First-principles data

formula; symmetry; system; method; remark; result; expt.
Li2ZnOSe; P4/mmm; -; r²SCAN; -; hole mass (harmonic mean over directions) 0.352 m_e; -
Mn3Ni3GeP2; P-6; -; DFT-LDA; -; net moment 0.89 μB/atom; -
SnGe2Se3; Cm; [001]–[010] shear strain: +4.5%; GW (G₀W₀@PBE); doubtful: the step to a band edge, which was taken from another method's bands, may not hold here; computed band gap 0.25 eV; -
moissanite-6H (silicon carbide); -; -1.6% isotropic strain within the (0001) plane; GGA-PBE; -; mean electron mass 0.63 m_e; unstrained SiC (6H, P63mc): electron mass = 0.69 m_e
SiO2; Ima2; -1.2% biaxial strain in the (001) plane; GGA-PBEsol; -; "longest distance from O to its first shell of neighbours 1.624 Å; strain normal to the (001) plane -0.215 %"; -
YPd3Ge; P4mm; -; r²SCAN; -; computed band gap 0.00 eV; -
TaSbO5; I4mm; -; GGA-PBE; without LO-TO splitting; top optical phonon 954 cm-1; -
Ba2PbHf3O9; P4/mmm; +0.75% isotropic strain within the (110) plane; PET-OMat-S (machine-learned potential); -; "energy relative to the unstrained cell 1.635 meV/atom; mean in-plane stress, positive in tension 2.327 GPa"; -
HfAu2; I4/mmm; -; r²SCAN; -; "density of states within about 0.2 eV of the Fermi level 0.471 states/eV per atom; mean Fermi velocity 3.372 10⁵ m/s"; -
CsBrF; I4/mmm; -; rSCAN; doubtful; hole mass (harmonic mean over directions) 2.774 m_e; -
SnGe4Te5; Cm; -; TPSS; doubtful: it includes the strain energy of another functional's geometry; energy of formation -0.13 eV/atom; -
Li4TeSeO8; Amm2; +1.5% isotropic strain within the (001) plane; GGA-PBEsol; -; mean electron mass 0.70 m_e; -
MgZn2O3; I-4m2; +0.5% isotropic strain within the (100) plane; GGA-PBEsol; -; "energy relative to the unstrained cell 0.341 meV/atom; mean in-plane stress, positive in tension 1.082 GPa"; -
ferroelectric lithium niobate; R3c; under uniaxial strain of +1.6% in the [0001] direction, other dimensions fixed; GLLB-SC; -; computed smallest direct gap 6.005 eV; unstrained LiNbO3 (R3c): smallest direct gap = 4.3 eV (single crystal, 298 K, direct transition)
In3GaTe4; I-42m; -; MACE-MPA-0 (machine-learned potential); -; lowest optical phonon at the zone centre (negative if imaginary) -25.50 cm⁻¹; -
Cs3PBr6; Fm-3m; -; GGA-PBE; -; volume 43.1 Å³/atom; -
tellurium-I; -; +1.6% isotropic strain within the (0001) plane; r2SCAN+D3(BJ); -; "lattice constant a 4.536 Å; lattice constant c 5.881 Å; density 6.064 g/cm³; mean distance to the nearest neighbour 2.842 Å; shortest distance from Te to its first shell of neighbours 2.842 Å; longest distance from Te to its first shell of neighbours 2.842 Å"; "unstrained Te (P3121): density = 6.1 g/cm³; unstrained Te (P3221): a = 4.456, c = 5.928 Å (293 K, selected value from a critical compilation)"
Zr3GeSi2N8; Pm; -; GGA-PBEsol; doubtful; hole mass (harmonic mean over directions) 1.386 m_e; -
W2MoSi4Ge2; C2; -2.4% isotropic strain within the (001) plane; PET-OMAD-S (machine-learned potential); -; "energy relative to the unstrained cell 19.56 meV/atom; mean in-plane stress, positive in tension -10.07 GPa"; -
ZrTi3Si3Ge; Pm; -; GGA-PBE; -; density of states within about 0.2 eV of the Fermi level 0.297 states/eV per atom; -
Hf2Si2PBr; P4mm; -; PET-OMAD-S (machine-learned potential); -; elastic constant C44 92.52 GPa; -
Ge2ScGaTe5; P3m1; -; DFT-LDA; -; volume 26.5 Å³/atom; -
PtAl2 (platinum dialuminide); P4/mmm; -; GGA-PBEsol; -; computed band gap 0.00 eV; PtAl2 (Fm-3m): band gap = 0 eV (a metal, no gap)
InAs (indium arsenide); P4/mmm; -; SCAN; doubtful: it includes the strain energy of another functional's geometry; energy of formation 0.13 eV/atom; InAs (F-43m): formation enthalpy = -58.6 kJ/mol (298 K)